According to rev-vdW-DF2, PbZnSSe (space group P3m1) (-3% [0001] uniaxial strain) has a lowest optical phonon at the zone centre (negative if imaginary) of 14.26 cm⁻¹. At the DFT (PBE) level, CdP (space group Pbca) (lattice fixed to that of CdAs) (remark: doubtful: the gap is so narrow that the bands may be inverted) shows an electron effective mass of 0.23 m_e. According to DFT (PBE), GaAlAs2 (space group P3m1) has a volume of 24 Å³/atom. At the MACE-MPA-0 (machine-learned potential) level, Pt<sub>2</sub>IrNiSi<sub>4</sub> (space group Pm) shows a volume of 14 Å³/atom. At the DFT (PBEsol) level, Na<sub>2</sub>BaMgP<sub>2</sub>O<sub>8</sub> (space group P-3m1) shows a formation energy of -2.7 eV/atom. At the rVV10 level, MnCoCl2Br2 (space group C2/m, No. 12) (remark: not the ground state) shows a bulk modulus of 24 GPa. At the HSE06+D3(BJ) level, W4Se5S3 (space group Cm) (-3.6% biaxial strain in the (100) plane) shows a theoretical band gap of 1.4 eV. Experiment gives unstrained LuTaO4 (P2/c) a volume of 11.92 Å³/atom (diffraction). At the CHGNet 0.3.0 (machine-learned potential) level, M-type LuTaO<sub>4</sub> (-1.5% (010) biaxial strain) shows a volume of 12 Å³/atom. Measurements on ZnSe (cubic ZnS type, F-43m) find a bulk modulus of 60 GPa (mean cation polyhedral modulus, equals crystal's by symmetry). At the DFT (PBE) level, wurtzite ZnSe (space group P6<sub>3</sub>mc) shows a bulk modulus of 57 GPa. At the DFT (PBE) level, CuGaO2 (space group Cmc21) (remark: doubtful: it includes the strain energy of another functional's geometry) shows a formation energy of -1.0 eV/atom. At the PET-MAD-S 1.6 (machine-learned potential) level, Ge<sub>5</sub>C<sub>3</sub> (space group Pmm2) shows a bulk modulus of 133 GPa. At the optB88-vdW level, CdI2-type MgI<sub>2</sub> (space group P-3m1) (-1.6% (0001) biaxial strain) (remark: without LO-TO splitting) shows a highest zone-center phonon of 271 cm-1.